Calculated properties

At the AM05 level, oxygen-site nitrogen (N(O)) (next to 2 Nb and 1 Ti) in NbTiO4 (space group Imm2) (25% N) shows a density of states within about 0.4 eV of the Fermi level of 0.000 states/eV per atom.
At the r²SCAN level, tetragonal thallium indium ditelluride (space group I4/mcm) shows a volume of 34 Å³ per atom. Experimentally, it has a volume of 32.38 Å³/atom (diffraction).
According to WC, neutral interstitial oxygen (O(i)) in ordered Si0.5Ge0.5 (space group Pm) (32-atom cell, Ge-rich) (remark: doubtful: it includes the strain energy of another functional's geometry) has a formation energy of -2.0 eV.
At the PBE level, the (110) ordered Hf0.5Zr0.5C surface (space group P4/mmm) (7.0 Å film) (remark: doubtful: it includes the strain energy of another functional's geometry) shows a surface energy of 1.7 J/m².
At the PBE+D3(BJ) level, a sheet of NbLuS6 (space group Pm) (1 layer) shows a mean distance to the nearest neighbour of 2.308 Å, a height between the outermost atoms of 6.173 Å, a lattice constant a of 3.443 Å and a lattice constant b of 5.066 Å.
At the RPBE level, a neutral single vacancy (v(Co)) in β-cobalt (27-atom cell, from the pure elements) (remark: doubtful: it includes the strain energy of another functional's geometry) shows a formation energy of 1.4 eV. Experiment gives Co (fcc, Fm-3m) a vacancy formation energy of 1.25 eV (polycrystal, 833 to 1333 K, inferred from quenched-in internal friction, attribution to single vacancies uncertain, quenching).
At the LDA level, Ge7C (space group P-43m) shows a Vickers hardness (empirical estimate) of 9.175 GPa, a longitudinal speed of sound in a polycrystal of 5.445 km/s, a transverse speed of sound in a polycrystal of 3.257 km/s and an elastic Debye temperature of 403.1 K.
At the LDA level, a neutral I interstitial in KI (space group Fm-3m) (32-atom cell, K-rich) (remark: doubtful: it includes the strain energy of another functional's geometry) shows a formation energy of 4.6 eV.
According to rSCAN, ordered AlSb0.75As0.25 (space group P-43m) (remark: doubtful: it includes the strain energy of another functional's geometry) has a formation energy of -0.4 eV per atom.
According to PBE, the (110) ordered Zr0.5Ti0.5N surface (space group P4/mmm) (6.7 Å film) has a density of states within about 0.2 eV of the Fermi level of 0.455 states/eV per atom.
According to PBEsol, the (11-20) MnCdTe2 surface (space group P-3m1) (4.1 Å film) has a largest spin moment on one atom of 4.170 μB.
According to PBEsol, Al3PAs2 (space group I-4m2) has a lowest optical phonon at the zone centre (negative if imaginary) of 87.99 cm⁻¹, a mean electronic relative permittivity of 9.127 and a long-wavelength refractive index (mean over directions) of 3.021.